Calculated properties

rhombohedral CoMnO3 (R-3, No. 148); SCAN; calculated minimum vertical band gap 1.080 eV
trigonal Ga2NP (P3m1, No. 156); DFT (PBE); cell parameter a 3.561 Å; length of lattice vector c 11.73 Å; calculated density 4.756 g/cm3; average nearest-neighbour interatomic distance 2.104 Å
dhcp Pd (P63/mmc), +1% biaxial strain in the (0001) plane; GFN1-xTB (tight binding); average volume per atom 15.9 Å³/atom [expt.: unstrained Pd (Fm-3m): volume = 14.71 Å³/atom (diffraction)]
trigonal Cd2HgS2Se (P3m1, No. 156), (0001)-plane biaxial strain: +1.6%; DFT (PBE); average volume per atom 28.1 Å³/atom
monoclinic SeS2 (selenium disulphide) (C2, No. 5); GW (G0W0 from PBE); calculated minimum vertical band gap 2.396 eV
cubic NaS (disodium disulfide) (F-43m, No. 216); DFT (LDA) (remark: doubtful: it includes the strain energy of another functional's geometry); formation energy -0.09 eV per atom [expt.: Na2S2 (P-62m): formation enthalpy = -397 kJ/mol (298 K)]
cubic strontium hafnium oxide, at a pressure of 4.5 GPa; DFT (r2SCAN); average volume per atom 13.6 Å³/atom
rutile (titanium(IV) oxide); r2SCAN+rVV10; average volume per atom 10.4 Å³/atom [expt.: volume = 10.39 Å³/atom (300 K, diffraction)]
tetragonal RbFeH4 (P4/mmm, No. 123); DFT (PBEsol) (remark: not the ground state); average volume per atom 11.0 Å³/atom
GaB2As3 (Imm2), +1% biaxial strain in the (001) plane, other dimensions held; PET-OMat-S (machine-learned potential); E(ε) − E(0) 2.409 meV per atom; half-trace of the in-plane stress tensor (compression negative) 2.234 GPa
orthorhombic NaAuCl2 (Amm2, No. 38); revPBE (remark: doubtful: it relaxed to a cell whose proportions differ from the given one's by over 8%); calculated minimum vertical band gap 0.948 eV
trigonal TiSiC2 (P3m1, No. 156); DFT (r2SCAN); average electron effective mass 0.68 m0